Simulation summary

We ran PET-OMat-S (machine-learned potential) on Ir4C in Pm-3m and found that its formation energy is 0.65 eV/atom. We ran PET-MAD-S 1.6+D3(BJ) (machine-learned potential) on In3Se2S in Cm and found that its bulk modulus is 31 GPa. When WTe2 in Pmn21 is calculated with optB88-vdW, the density of states within about 0.4 eV of the Fermi level is 0.271 states/eV per atom. We ran PET-OMAD-S+D3(BJ) (machine-learned potential) on monoclinic GaAlO3 in C2/m and found that its volume is 9.7 Å³/atom. We ran PBE0@PBE on GeSi2(010) surface in C2/m (7.8 Å layer with hydrogen surface passivation) and found that its calculated band gap is 2.54 eV. We ran HSE on HgS in P63mc and found that its calculated smallest direct gap is 0.376 eV. As measured, HgS (cinnabar (alpha), P3121) has a band gap of 2.1 eV (direct). We ran RPBE on HfTiSe4(010) surface in P21/m (7.7 Å thick layer) and found that its electron affinity is 5.02 eV. When chalcopyrite-type CuPN2 is calculated with PET-OMAD-S (machine-learned potential), the volume is 9.4 Å³/atom. When PdSe (palladium(II) selenide) in P-3m1 is calculated with GGA-PBE, the density of states within about 0.4 eV of the Fermi level is 0.560 states/eV per atom. We ran GFN1-xTB (tight binding) on Si5C3Ge2 in P3m1 (remark: doubtful: it relaxed to a cell whose proportions differ from the given one's by over 8%) and found that its density of states within about 0.4 eV of the Fermi level is 0.097 states/eV per atom. When pseudobrookite magnesium dititanate(001) surface (5.0 Å thick layer) is calculated with GGA-PBEsol, the electron affinity is 3.26 eV. We ran LDA on Tl2VCS(11-20) surface in P-6m2 (6.9 Å thick layer) (remark: doubtful: it includes the strain energy of another functional's geometry) and found that its surface energy is 0.43 J/m2. We ran PBE+D3 on Cd2SeTe(11-20) surface in R3m (8.9 Å thick layer) and found that its ionization energy is 5.45 eV. When NiSi (nickel monosilicide) in Pmmn (+0.75% biaxial strain in the (001) plane) is calculated with GGA-PBE, the density of states within about 0.4 eV of the Fermi level is 0.294 states/eV per atom. We ran LDA on vacancy-ordered double perovskite rubidium hexabromostannate(111) surface in Fm-3m (12.7 Å thick layer) (remark: doubtful: it includes the strain energy of another functional's geometry) and found that its surface energy is 0.09 J/m2. When neutral V_Ge in zinc-blende SiGe in F-43m (32-atom supercell, Ge-rich conditions) is calculated with r²SCAN, the formation energy is 4.11 eV. We ran GGA-PBE on Y2Sc4InGaN8 in Fmm2 and found that its hole mass (harmonic mean over directions) is 0.385 m_e. We ran PET-OMat-S (machine-learned potential) on K3Zn2HgSb3 in R32 and found that its formation energy is -0.36 eV/atom. We ran GGA-PBE on a (0001) film of Tl (about 14 Å thick, with Cd for the outermost Tl) and found that its work function is 3.84 eV. We ran PET-OMat-S (machine-learned potential) on hexagonal cadmium telluride and found that its volume is 36.4 Å³/atom. Experiment gives CdTe (F-43m) a volume of 34.01 Å³/atom (diffraction). When a sheet of 2H-VS2 in P63/mmc (2 layers) is calculated with LDA (VWN), the calculated band gap is 0.00 eV. We ran MACE-MPA-0 (machine-learned potential) on CdZn3O4 in Cm and found that its volume is 13.5 Å³/atom. When HfTaNbC3(11-20) surface in P3m1 (4.8 Å thick layer) is calculated with GGA-PBEsol, the surface energy is 3.80 J/m2. When L10 FePd in P4/mmm is calculated with GGA-PBE, the density of states within about 0.2 eV of the Fermi level is 0.690 states/eV per atom, the mean Fermi velocity is 4.634 10⁵ m/s, the spin polarisation near the Fermi level is -61.87 % and the largest spin moment on one atom is 2.963 μB. In experiments on it, the ordered moment is 3.01 μB (for Fe, extrapolated from room temperature to 0 K, by neutron diffraction).